DFT results

With r²SCAN+D3(BJ), we obtain for Ga4Te2SeS (P3m1) (remark: doubtful: it includes the strain energy of another functional's geometry) a ΔEf of -0.54 eV per atom.
With PET-MAD-S 1.6 (machine-learned potential), we obtain for InAlSb2 (R3m) (remark: without LO-TO splitting) a highest optical phonon frequency at Γ of 308 cm⁻¹.
Calculations on Y6GaC2Pb (P4/mmm) with r2SCAN meta-GGA yield a Fermi-level density of states of 0.301 states/eV per atom.
With vdW-DF-cx, we obtain for TaNbW2 (P2/m) an average DOS within approximately ±0.2 eV of the Fermi level of 0.657 states/eV per atom.
Calculations on In2HfZrSi2 (P-3m1) (at p = 4 GPa) with GGA-PBE yield a (V − V0)/V0 of -3.710 %.
With GGA-PBE, we obtain for PbTiO2S (Amm2) a theoretical bandgap of 1.27 eV.
Calculations on lithium ditungstate (P-1) (ε_biax = +2% in the (001) plane) with r2SCAN meta-GGA yield a theoretical Eg^dir of 3.995 eV. Experimentally, unstrained Li2W2O7 (P-1) has an optical gap of 4.03 eV (powder, absorption onset in UV-Vis diffuse reflectance).
With PBE+D3(BJ), we obtain for Ti2P2As3I3 (Cm) (+1.5% strain applied along the [010] axis) a maximum first-shell bond length around arsenic of 2.888 angstrom and a strain averaged over the two transverse directions of -0.524 %.
With GGA-PBEsol, we obtain for TiTaC2 (R-3m) (ε_biax = +1.5% in the (0001) plane) an average DOS within approximately ±0.2 eV of the Fermi level of 0.299 states/eV per atom, an avg. Fermi velocity vF of 6.561 10⁵ m/s, an elastic strain energy of 8.759 meV per atom and a ⟨σ∥⟩ (tension positive) of 8.986 GPa.
Calculations on monoclinic InGaO3 (C2/m) with HSE06@PBE yield a theoretical bandgap of 2.77 eV. Experiment gives it a band gap of 3.3 eV (β-Ga2O3 type, approximate).
Calculations on YHf2Zr (P-6m2) (at p = 1.5 GPa) with GGA-PBEsol yield a lattice parameter a of 3.223 angstrom, a lattice constant c of 10.28 angstrom, a crystal density of 9.639 g/cc, an average nearest-neighbour interatomic distance of 3.114 angstrom, a shortest center-to-vertex distance in the Y coordination polyhedron of 3.223 angstrom and a maximum first-shell bond length around yttrium of 3.271 angstrom.
Calculations on WSn2 (P6422) with MACE-MPA-0 (machine-learned potential) yield a lowest ω_opt(Γ) (< 0 if imaginary) of 50.97 cm⁻¹.